First-principles data

## NaGaSn2Br6 (R3)
r2SCAN+rVV10 results
V/N: 34 Å³ per atom

## Sr3YPd8 (R3m)
r2SCAN results
V/N: 20 Å³ per atom

## TlAc3O3 (C2/m)
r2SCAN+rVV10 results
V/N: 25 Å³ per atom

## Ca3In2Si4 (C2/m)
r2SCAN results
V/N: 23 Å³ per atom

## Ca2Ir3In9 (Cmcm)
r2SCAN results
V/N: 21 Å³ per atom

## Sr2MgRuO6 (R-3)
r2SCAN results
V/N: 12 Å³ per atom

## K8BaTe6 (I-42m)
r2SCAN+rVV10 results
V/N: 38 Å³ per atom

## Co2Ni5Ir2 (P-1)
r2SCAN results
V/N: 12 Å³ per atom

## Ti3Ni2Si4 (C2/m)
r2SCAN results
V/N: 14 Å³ per atom

## SrCu5P2 (Immm)
r2SCAN results
V/N: 15 Å³ per atom

## Ni3B7O13I (F-43c)
r2SCAN+U results
V/N: 9 Å³ per atom
observed: volume = 9.04 Å³/atom (diffraction)

## CaLaNi2As2 (P-3m1)
r2SCAN results
V/N: 20 Å³ per atom

## Y2MgSi2 (P4/mbm)
r2SCAN results
V/N: 22 Å³ per atom

## C6H8N3O9PPb (P-1)
r2SCAN+rVV10 results
V/N: 11 Å³ per atom
observed: volume = 11.02 Å³/atom (213 K, diffraction)

## EuGa2O(BO3)2 (C2)
r2SCAN results
V/N: 14 Å³ per atom

## Zr6IrAs2 (P-62m)
r2SCAN results
V/N: 20 Å³ per atom

## Sc4AuAsSe2 (P2/m)
r2SCAN results
V/N: 21 Å³ per atom

## CH7F5N6O2S (P-1)
r2SCAN+rVV10 results
V/N: 9 Å³ per atom
observed: volume = 10.11 Å³/atom (293 K, diffraction)

## Ta4NbRu5 (P4/mmm)
r2SCAN results
V/N: 16 Å³ per atom

## Sr4LaSe5 (I4/mmm)
r2SCAN+rVV10 results
V/N: 30 Å³ per atom

## LaNiRuSi2 (I-4m2)
r2SCAN results
V/N: 17 Å³ per atom

## δ-calcium tellurite
r2SCAN+rVV10 results
V/N: 17 Å³ per atom
observed: CaTeO3 (P-1): volume = 16.41 Å³/atom (200 K, diffraction)

## MnPt6Cu5 (P2/m)
r2SCAN results
V/N: 14 Å³ per atom

## PbFe2Cl6 (C2/c)
r2SCAN+U+rVV10 results
V/N: 26 Å³ per atom